| Compound | Space group | System | Functional | Remark | Result | measured |
|---|---|---|---|---|---|---|
| Ge$_{2}$Bi$_{2}$Te$_{5}$ | R3m | +0.75% biaxial strain parallel to (0001) | LDA | doubtful: the gap is so narrow that the bands may be inverted | hole mass (harmonic mean over directions) 0.264 m_e | - |
| CuNiSe$_{2}$ | P3m1 | - | PET-OMat-S (machine-learned potential) | - | lowest optical phonon at the zone centre (negative if imaginary) 45.56 cm⁻¹ | - |
| PtSiCSn | P3m1 | +1.5% biaxial strain parallel to (0001) | optB88-vdW | - | computed band gap 0.0 eV | - |
| Ti$_{4}$SiPd | P$\bar{6}$m2 | - | PET-OMat-S (machine-learned potential) | - | bulk modulus 127 GPa | - |
| AgCuMn2As2 | Pm | +1.5% uniaxial strain along [100], other dimensions held | PBE | - | density of states within about 0.4 eV of the Fermi level 0.450 states/eV per atom; largest spin moment on one atom 3.469 μB; energy relative to the unstrained cell 0.901 meV/atom; uniaxial stress, positive in tension 1.491 GPa | - |
| ordered Mg$_{0.125}$Cd$_{0.875}$Se$_{0.375}$Te$_{0.625}$ | Cm | - | PBE | - | lattice constant a 14.90 Å; lattice constant b 9.105 Å; lattice constant c 7.895 Å; density 5.229 g/cm³; mean distance to the nearest neighbour 2.746 Å; β of the conventional cell 90.11 ° | - |
| TiSe | P6$_{3}$/mmc | - | PET-OMAD-S (machine-learned potential) | - | volume 16 Å³/atom | volume = 17.06 Å³/atom (diffraction) |
| WVO$_{4}$ | Cmmm | - | LDA | - | density of states within about 0.2 eV of the Fermi level 0.546 states/eV per atom | - |